Computed values

Mn7S3Te4 (space group Imm2) (cell parameters taken from Zn7S3Te4) was studied in DFT-PBEsol, where its magnetization M equals 2.23 Bohr magnetons per atom.
Experiment gives AuCd (Pm-3m) a volume of 18.30 Å³/atom (diffraction). AuCd (space group P4/mmm) was studied in DFT-r2SCAN, where its mean atomic volume equals 18.8 Å3/atom.
Zn5S2SeTe2 (space group R3m) was studied in DFT (LDA) (remark: doubtful: it includes the strain energy of another functional's geometry), where its E_form equals -0.56 eV per atom.
Within DFT-HSE06, LaScPtSi2 (space group I-4m2) (remark: doubtful: it includes the strain energy of another functional's geometry) is found to have an E_form of -1.12 eV per atom.
BaAuZnGe2 (space group I4mm) was studied in WC, where its D(E) averaged from about 0.2 eV below to about 0.2 eV above E_F equals 0.340 states/eV per atom.
In experiments on KHF2 (I4/mcm), the density is 2.37 g/cm³. Within DFT-r2SCAN, KHF2 (space group R-3m) is found to have a mass per unit volume of 1.906 g/cm^3, an avg. NN distance r_NN of 1.516 Å, a cell parameter a of 4.056 Å, a c-axis length of 14.33 Å and an avg. NN distance at the K site (6 neighbors) of 2.656 Å.
ScIn2AlN4 (space group Amm2) was studied in r2SCAN+rVV10 (remark: doubtful), where its reciprocal of the direction-averaged inverse hole effective mass equals 1.157 m_e.
Within DFT-r2SCAN, SnGe2SiO8 (space group Immm) (remark: without LO-TO splitting) is found to have a maximum zone-center phonon frequency (no LO-TO splitting) of 885 1/cm.
Within DFT-r2SCAN, ZrNb3C2N2 (space group P4/mmm) (cell parameters taken from TiNb3C2N2) is found to have an avg. NN distance r_NN of 2.202 Å and an avg. NN distance at the Zr site (6 neighbors) of 2.205 Å.
Within DFT-PBEsol, In2Al3N5 (space group R-3m) is found to have a mean atomic volume of 10.0 Å3/atom.
Fe2As2O7 (space group C2/m) (cell parameters taken from Fe2P2O7) was studied in HSEsol, where its largest local magnetic moment (spin contribution) equals 3.654 Bohr magnetons.
MgSn5 (space group P-6m2) was studied in r2SCAN+rVV10, where its mean atomic volume equals 25.7 Å3/atom.
Within DFT (LDA), La3CuSnSe7 (space group P6_3) (under biaxial strain of +1.2% in the (0001) plane) is found to have a computed bandgap of 1.34 eV.
Within DFT-HSE06, MgIr2Sn2 (space group P-3m1) (+1.5% (11-20) biaxial strain, out-of-plane dimension fixed) is found to have a D(E) averaged from about 0.2 eV below to about 0.2 eV above E_F of 0.323 states/eV per atom, an E_strained − E_unstrained of 9.030 meV/atom and a mean in-plane normal stress in the tension-positive convention of 4.884 GPa.
Within DFT-PBEsol, Al2Se2Te (space group I4_1md) (at a pressure of 4 GPa) (remark: without LO-TO splitting) is found to have a maximum zone-center phonon frequency (no LO-TO splitting) of 449 1/cm.
TiCoNiZn (space group F222) was studied in DFT (LDA), where its mean atomic volume equals 11.5 Å3/atom.
HfTiLi (space group P4/nmm) was studied in PET-OMAD-S (machine-learned potential), where its lowest Γ-point phonon frequency excluding acoustic modes (imaginary reported as negative) equals 56.95 1/cm.
Within DFT-PBEsol, SrSnF6 (space group P312) is found to have a computed E_g^dir of 5.622 eV.
Within MACE-MPA-0 (machine-learned potential), GaSbO3 (space group R3m) (remark: doubtful: the cell is unstable against strain in DFT) is found to have a c11 of 185.5 GPa, a c12 of 93.37 GPa, a c13 of 11.10 GPa, a c33 of 131.0 GPa and a c44 of 2.22 GPa.
ZrWC (space group P-62m) was studied in DFT-r2SCAN, where its computed bandgap equals 0.00 eV.
KMgSb (space group P4/nmm) was studied in DFT-PBEsol, where its E_form equals -0.59 eV per atom.
Within DFT-r2SCAN, GaAl5 (space group P-6m2) is found to have a bulk resistivity × MFP, c direction of 4.842 10⁻¹⁶ Ω m².
Within PET-MAD-S 1.6 (machine-learned potential), CsRbK4Te2H2 (space group I4/mmm) (-4.5% strain along [110], no Poisson relaxation) is found to have an E_strained − E_unstrained of 7.357 meV/atom and a σ_uniaxial (tensile > 0) of -1.706 GPa.
Within DFT (LDA), Mg2NiN2 (space group Fmmm) is found to have a D(E) averaged from about 0.4 eV below to about 0.4 eV above E_F of 0.522 states/eV per atom and a largest local magnetic moment (spin contribution) of 0.647 Bohr magnetons.
Sn4SiGe3 (space group Cm) (ε_[001] = -0.5%, uniaxial) was studied in r2SCAN+rVV10, where its E_strained − E_unstrained equals 0.202 meV/atom and its σ_uniaxial (tensile > 0) equals -0.448 GPa.
Within DFT-r2SCAN, BaSrNb2O6 (space group Fm-3m) (at a pressure of 7.5 GPa) is found to have a lowest Γ-point phonon frequency excluding acoustic modes (imaginary reported as negative) of 70.97 1/cm.
Within PET-OMAD-S (machine-learned potential), In3GaAl2N6 (space group P3m1) (-2.4% biaxial strain in the (0001) plane) is found to have a lowest Γ-point phonon frequency excluding acoustic modes (imaginary reported as negative) of 49.65 1/cm.
In the lab, LiGaO2 (Pna21) shows a thermal conductivity of 17 W/(m K) (single crystal, 295 K, 3-omega). Within DFT-r2SCAN, LiGaO2 (space group I4_1/amd) is found to have an average lattice thermal conductivity at 300 K of 10.29 W m-1 K-1, a phonon thermal conductivity κ_ph in the plane normal to c at 300 K of 11.09 W m-1 K-1 and a mean phonon thermal conductivity κ_ph at 300 K, excluding phonon-isotope scattering of 10.34 W m-1 K-1.
AuAsO2 (space group P2_1/m) was studied in DFT-r2SCAN, where its static k value equals 12.5.
SrMgZnGa2 (space group I-4m2) was studied in HISS, where its B_0 equals 49 GPa.
Cs2TlVSe4 (space group I-42m) (at a pressure of 0.5 GPa) was studied in DFT-PBEsol, where its mean atomic volume equals 33.1 Å3/atom.
Within r2SCAN-L, LaAuGa6 (space group P4/mmm) (+1% biaxial strain in the (100) plane) is found to have a mean atomic volume of 20.1 Å3/atom.